## CaTiO2S (space group No. 123)
DFT-PBEsol results
direction-averaged hole mass m_h (harmonic mean): 1.426 m₀

## GaBP2 (space group No. 160)
PBE+D3(BJ) results
direction-averaged hole mass m_h (harmonic mean): 0.263 m₀

## Ba3HfTi2O9 (space group Amm2)
DFT-PBEsol results
remark: doubtful
direction-averaged hole mass m_h (harmonic mean): 1.386 m₀

## Cs2Tl2Br3Cl3 (space group Fmm2), -1.6% uniaxial strain along [010]
DFT (r2SCAN) results
direction-averaged hole mass m_h (harmonic mean): 0.481 m₀
elastic strain energy: 1.177 meV/atom
axial stress under uniaxial loading (tensile positive): -0.577 GPa

## ZnBe2N2 (space group No. 164)
WC results
direction-averaged hole mass m_h (harmonic mean): 0.630 m₀

## Li4TaBiNb2O12 (space group No. 146), +1.5% uniaxial strain along [0001]
DFT-PBEsol results
remark: doubtful
direction-averaged hole mass m_h (harmonic mean): 2.117 m₀

## In3GaAl4O12 (space group No. 146)
DFT-PBE results
direction-averaged hole mass m_h (harmonic mean): 2.784 m₀

## Hf2SnSiO8 (space group Cmm2)
PW91 results
direction-averaged hole mass m_h (harmonic mean): 2.047 m₀

## Ga6P5As (space group No. 21)
DFT (r2SCAN) results
direction-averaged hole mass m_h (harmonic mean): 0.213 m₀

## BAl3N4 (space group P3m1)
DFT (LDA) results
direction-averaged hole mass m_h (harmonic mean): 0.766 m₀

## cinnabar-type mercury selenide (space group No. 154)
DFT-PBEsol results
direction-averaged hole mass m_h (harmonic mean): 6.496 m₀
G_Hill: 15.07 GPa
Hill-averaged Young's modulus: 39.10 GPa
C11: 48.67 GPa
C12: 16.79 GPa
experiment: HgSe (F-43m): shear modulus 14.8 GPa (isotropic average of measured elastic constants); HgSe (zinc blende, F-43m): hole mass 0.78 m_e

## MgCdZnTe3 (space group No. 156)
DFT-PBE results
direction-averaged hole mass m_h (harmonic mean): 0.228 m₀
G_Hill: 14.88 GPa
Hill-averaged Young's modulus: 39.32 GPa
C11: 58.90 GPa
C12: 25.66 GPa

## tetragonal barium titanate (space group No. 99), on the lattice of PbTiO3
DFT-PBEsol results
remark: doubtful
direction-averaged hole mass m_h (harmonic mean): 1.208 m₀

## Al3B5N8 (space group Imm2), at 3 GPa
rev-vdW-DF2 results
remark: doubtful
direction-averaged hole mass m_h (harmonic mean): 1.176 m₀

## rubidium auride (RbAu) (space group No. 221)
DFT (r2SCAN) results
direction-averaged hole mass m_h (harmonic mean): 0.186 m₀

## LaLuY2O6 (space group P3m1)
DFT-PBE results
direction-averaged hole mass m_h (harmonic mean): 1.216 m₀

## Zn4GeSiO8 (space group No. 82), +3.6% shear strain between [001] and [100]
DFT (LDA) results
remark: doubtful
direction-averaged hole mass m_h (harmonic mean): 3.500 m₀

## Li2TaNbO6 (space group No. 225), at 7.5 GPa
mBJ results
remark: doubtful
direction-averaged hole mass m_h (harmonic mean): 1.797 m₀

## pre-perovskite lead titanate (space group No. 87), -1.5% biaxial strain in the (110) plane
DFT-PBE results
remark: doubtful
direction-averaged hole mass m_h (harmonic mean): 1.259 m₀

## cubic perovskite cesium lead bromide, at 0.5 GPa
PBE+D3 results
direction-averaged hole mass m_h (harmonic mean): 0.133 m₀
experiment: CsPbBr3 (Pnma) at ambient pressure: hole mass 0.24 m_e (single crystal, angle-resolved photoelectron spectroscopy)

## aluminum nitride (AlN), -3% uniaxial strain along [11-20]
revPBE+D3 results
direction-averaged hole mass m_h (harmonic mean): 0.841 m₀

## Al2O3 (space group Pna21), +1% biaxial strain in the (001) plane
DFT-PBEsol results
remark: doubtful
direction-averaged hole mass m_h (harmonic mean): 1.497 m₀

## CuPt-ordered In0.5Ga0.5P (space group No. 160), +1.5% biaxial strain in the (0001) plane
DFT-PBE results
direction-averaged hole mass m_h (harmonic mean): 0.158 m₀
elastic strain energy: 4.411 meV/atom
average in-plane normal stress (+ tensile, − compressive): 2.028 GPa

## La2ScAlO6 (space group No. 87), -0.8% biaxial strain in the (001) plane
DFT (r2SCAN) results
direction-averaged hole mass m_h (harmonic mean): 1.071 m₀
elastic strain energy: 1.789 meV/atom
average in-plane normal stress (+ tensile, − compressive): -2.712 GPa